CoTmSi2 (Cmcm, no. 63) was studied in r²SCAN, where its volume equals 15.6 Å³/atom.
Within HSE06, CeCaLi2F8 (I-4, no. 82) is found to have a computed least direct gap of 4.86 eV and a computed band gap with spin-orbit coupling of 4.69 eV.
Within r²SCAN, Cu2CdSiS4 (Pmn21) is found to have a lattice thermal conductivity along a at 300 K by the Boltzmann equation in r2SCAN of 4.33 W/(m K), a lattice thermal conductivity along b at 300 K by the Boltzmann equation in r2SCAN of 3.36 W/(m K), a lattice thermal conductivity along c at 300 K by the Boltzmann equation in r2SCAN of 4.34 W/(m K), a free path beyond which half of the heat is carried at 300 K by the Boltzmann equation in r2SCAN of 142.6 nm, a mean lattice thermal conductivity with one isotope of each element at 300 K by the Boltzmann equation in r2SCAN of 4.05 W/(m K) and a share of the heat-carrying phonons' scattering that is by four-phonon collisions at 300 K by the Boltzmann equation in r2SCAN of 13.8 %.
InAg2BSe4 (I-4, no. 82) was studied in HSE06 with spin-orbit coupling where it matters, at 300 K, where its density-of-states mass of the electrons in HSE06 equals 0.13 mₑ.
rhombohedral C60 polymer (C) (R-3m, no. 166) was studied in Boltzmann equation in r²SCAN+rVV10, where its share of the lattice thermal conductivity that is tunnelling between modes at 300 K by the Boltzmann equation in r2SCAN equals 0.00 %, its mean width of the phonons, as a share of their frequency, at 300 K by the Boltzmann equation in r2SCAN equals 0.10 % and its mean lattice thermal conductivity in r2SCAN with dispersion forces at 300 K equals 143.4 W/(m K). When C (diamond, Fd-3m) is measured, the thermal conductivity is 2000 W/(m K) (type I).
PtLi2O2 (Immm, no. 71) was studied in HSE06, where its computed least direct gap equals 3.80 eV, its computed band gap with spin-orbit coupling equals 3.51 eV, its density equals 7.69 g/cm³ and its energy above competing phases equals -16 meV/atom.
Heusler InHfPd2 was studied in r²SCAN, where its volume equals 17.5 Å³/atom.
Cu2GeS3 (Cmc21, no. 36) (start: HSE06) was studied in GW (G0W0 from HSE06), where its computed band gap equals 1.46 eV. As measured, Cu2GeS3 (Cc) has a band gap of 1.59 eV (exciton photoluminescence).
Within r²SCAN+rVV10, In2Sc3Se6 (C2/m, no. 12) is found to have a density of 5.02 g/cm³, an energy above competing phases of 70 meV/atom, a cohesive energy of 4.56 eV/atom and a states at Fermi level of 0.30 per eV per atom.
Within r²SCAN, PdTiSi (Pnma, no. 62) is found to have a formation energy of -0.87 eV/atom.
Within r²SCAN, Ga3Ge (Fm-3m) is found to have a spin polarisation of the current, negative for the minority spin of 0.00 %, a lowest plasma frequency of any direction of 11.92 eV, a highest plasma frequency of any direction of 11.92 eV, a resistivity times mean free path of 5.7 10⁻¹⁶ Ω m², a resistivity times mean free path, along the best axis of 5.7 10⁻¹⁶ Ω m² and a resistivity times mean free path, along the worst axis of 5.7 10⁻¹⁶ Ω m².
Within r²SCAN+rVV10, InZnAgTe3 (Cc, no. 9) is found to have a volume of 31.6 Å³/atom.
PtNiF6 (R-3, no. 148) was studied in r²SCAN, where its bulk modulus equals 51 GPa.
AgHo2O4 (Cmce, no. 64) was studied in HSE06 (remark: 4f levels left out), where its computed band gap equals 1.40 eV.
Within Meep, on r²SCAN+U with the gap of HSE06, Cu5O10As2 (P-1, no. 2) is found to have a wire-grid extinction ratio at 248 nm of 10.2 dB and a wire-grid transmittance at 248 nm of 62 %.
Within r²SCAN+DMFT at 600 K with a fixed double counting, Fe17Ho2C3 (R-3m, no. 166) is found to have a resistivity's change with a tenth of the assumed scattering rate of 6 %, a paramagnet's power factor at 600 K by DMFT of 0.0 μW/(cm K²) and a paramagnet's electronic thermal conductivity at 600 K by DMFT of 13.1 W/(m K).
Cu2TlSe3 (Cc, no. 9) was studied in Boltzmann equation in r²SCAN, where its share of the lattice thermal conductivity that is tunnelling between modes at 300 K by the Boltzmann equation in r2SCAN equals 2.37 % and its mean width of the phonons, as a share of their frequency, at 300 K by the Boltzmann equation in r2SCAN equals 1.95 %.
Within HSE06, Ca3Al2Si3O12 (Ia-3d) is found to have a formation energy of -3.15 eV/atom. In experiments on Ca3Al2Si3O12 (Ia-3d), the formation enthalpy is -6636.5 kJ/mol (grossular, 298 K, derived from experimental results).
Within r²SCAN+rVV10, the CsNO3 (100) surface (Pmmn, no. 59) is found to have a surface energy of 0.21 J/m2.
the RuTb4Te (102) surface (Pnma, no. 62) was studied in r²SCAN, where its surface energy equals 0.80 J/m2.
Within r²SCAN+rVV10, Be2MgAs2 (P-3m1, no. 164) is found to have a density of 4.05 g/cm³, an energy above competing phases of -62 meV/atom and a cohesive energy of 3.59 eV/atom.
Within r²SCAN, YbB12 (Fm-3m, no. 225) is found to have a density of 4.84 g/cm³, an energy above competing phases of 33 meV/atom, a cohesive energy of 6.10 eV/atom and a states at Fermi level of 0.26 per eV per atom. In the lab, it shows a density of 4.824 g/cm³ (UB12 type).
Within PBEsol, with HSE06's band energies, AlTe (P63/mmc, no. 194) is found to have an acoustic phonons' share of the holes' resistance, to the nearest 5% of 15 %, a momentum relaxation time of holes of 41 fs, a hole mobility along c, where the crystal is tetragonal, trigonal or hexagonal of 370 cm²/(V s), a hole mobility from full matrix elements, along the best axis of 370 cm²/(V s), a size of the Seebeck coefficient with 10¹⁸ holes per cm³, by that model of 370 μV/K and a holes' density-of-states mass on HSE06's bands of 0.53 mₑ.
the Ti4GeC3 MAX phase (0001) surface was studied in r²SCAN, where its surface energy equals 2.61 J/m2.
SnZrTe4 (Cmc21, no. 36) was studied in r²SCAN's bands fitted to HSE06's (with spin-orbit coupling), where its band gap of the bands used, in HSE06 with spin-orbit coupling equals 0.62 eV.
Within HSE06, Ta2MgBa3O9 (P63/mmc, no. 194) is found to have a formation energy of -3.09 eV/atom.
The (112) surface of MnCoB2 (Pmc21) was studied in r²SCAN, where its surface energy equals 2.18 J/m2.
calcium ferrite (Fe2CaO4) was studied in r²SCAN+U, where its volume equals 10.7 Å³/atom.
U2BiON (I-4m2, no. 119) was studied in r²SCAN, where its volume equals 19.8 Å³/atom.
Within r²SCAN, CuPd6Te (C2/m, no. 12) is found to have a shear modulus of 38 GPa and a Young's modulus of 105 GPa.
Within r²SCAN+rVV10, with HSE06's ε∞, MnMg3Se4 (P-43m, no. 215) is found to have a largest coupling of a longitudinal thickness vibration of 1.2 %, a largest longitudinal piezoelectric voltage coefficient of 83.3 mV m/N, a largest harvesting figure e31,f²/ε of 0.9 GPa and a largest coupling of a shear thickness vibration of 3.2 %.
Within HSE06, with r²SCAN's spin-orbit correction, WSn3O6 (C2/c, no. 15) is found to have a computed band gap in the photodiode of 2.63 eV.